DFT-PBEsol run on rhombohedral CdTiN2 (R-3m), +1.6% biaxial strain in the (0001) plane, other dimensions held finished: strain energy per atom = 8.601 meV/atom, mean in-plane stress (negative in compression) = 7.633 GPa
LAK run on HfO2 (P42/nmc) (remark: doubtful: it includes the strain energy of another functional's geometry) finished: formation energy from the elements = -3.9 eV atom⁻¹ [experiment: HfO2 (phase not stated): formation enthalpy = -3.924 eV/atom (298 K)]
AM05 run on RuNbO4 (Cmmm) finished: electronic density of states near the Fermi level (within about 0.2 eV) = 0.654 states/eV per atom
DFT-r2SCAN run on rhombohedral Y2InGaO6 (R3) finished: computed Eg = 3.5 eV
DFT-PBE run on tetragonal TaRu (P4/mmm), at 3 GPa finished: electronic density of states near the Fermi level (within about 0.2 eV) = 0.954 states/eV per atom, mean Fermi velocity ⟨vF⟩ = 5.155 10⁵ m/s
DFT-PBEsol run on MgGeN2 (R3m), -0.75% biaxial strain in the (0001) plane finished: volume per atom = 12 A^3/atom
DFT-PBEsol run on rhombohedral Li2SbNbO6 (R-3) finished: min. optical phonon freq. at Γ (imag. as negative) = 125.2 cm⁻¹
PBE+U run on Li2NiFeF7 (Imma) finished: maximum atom-resolved spin moment = 4.420 μB
DFT (LDA) run on orthorhombic Ni3B (trinickel boride) (Pnma) finished: electronic density of states near the Fermi level (within about 0.4 eV) = 0.879 states/eV per atom
DFT (LDA) run on WC-type niobium mononitride, +2.25% biaxial strain in the (0001) plane finished: volume per atom = 11 A^3/atom [experiment: unstrained NbN (P-6m2): volume = 10.44 Å³/atom (diffraction)]
DFT-PBEsol run on monoclinic Al6Sb5As (Pm) finished: unit-cell parameter a = 7.452 Å, b lattice parameter = 4.309 Å, length of lattice vector c = 10.54 Å, ρ = 4.151 g/cm3, average distance from each atom to its closest neighbor = 2.600 Å, lattice parameter β (conventional cell) = 90.06 deg
DFT-PBEsol run on orthorhombic TiTaNi2Al4 (Pmm2), +2.25% shear strain between [001] and [010] finished: N(EF) = 0.658 states/eV per atom, strain energy per atom = 0.580 meV/atom, shearing stress (τ) = 0.598 GPa
SevenNet-0 (machine-learned potential) run on CaAl2SnO6 (R32) (remark: without LO-TO splitting) finished: highest optical phonon frequency at Γ = 742 cm⁻¹
DFT-PBE run on T′-La2PdO4 (I4/mmm), at 6 GPa (remark: doubtful) finished: electronic density of states near the Fermi level (within about 0.2 eV) = 0.333 states/eV per atom
DFT-PBE run on cubic Ru3RhAl4 (Im-3m) finished: formation energy from the elements = -0.8 eV atom⁻¹
MACE-MPA-0 (machine-learned potential) run on cubic BaCaYTaO6 (F-43m) finished: min. optical phonon freq. at Γ (imag. as negative) = -188.2 cm⁻¹
MACE-MPA-0 (machine-learned potential) run on GaAl2As3 (I-4m2), -2% biaxial strain in the (001) plane finished: volume per atom = 23 A^3/atom
DFT (LDA) run on trigonal CuGaS2 (copper gallium disulfide) (P3m1) (remark: doubtful: the average over energy may be far from the value at the Fermi level itself, and can even change the other way) finished: electronic density of states near the Fermi level (within about 0.2 eV) = 0.153 states/eV per atom
DFT-PBEsol run on Fe2STe, sheet, +2.4% uniaxial strain in its plane, at right angles to a shortest lattice vector (remark: doubtful) finished: strain energy per atom = 0.417 meV/atom, 2D uniaxial stress σ (positive in tension) = 0.474 N/m
PBE0@PBE run on triclinic Re3S4Cl (P-1) finished: computed min. direct gap = 2.631 eV
PBE+D3(BJ) run on monoclinic Al3B5As8 (Pm) finished: electronic density of states near the Fermi level (within about 0.4 eV) = 0.235 states/eV per atom
DFT (LDA) run on orthorhombic TaMoCo4Ni2 (Amm2), +1.6% biaxial strain in the (010) plane finished: electronic density of states near the Fermi level (within about 0.2 eV) = 0.909 states/eV per atom, spin polarization near the Fermi level = -20.50 %, maximum atom-resolved spin moment = 0.150 μB, strain energy per atom = 9.087 meV/atom, mean in-plane stress (negative in compression) = 8.160 GPa
DFT-PBEsol run on rock-salt hafnium mononitride (Fm-3m) (remark: doubtful) finished: Poisson's ratio (Hill) = 0.253, isotropic aggregate VP = 6.037 km s⁻¹ [experiment: Poisson's ratio = 0.25 (cubic)]
PET-OMat-S (machine-learned potential) run on monoclinic WMo5 (P2/m) finished: volume per atom = 16 A^3/atom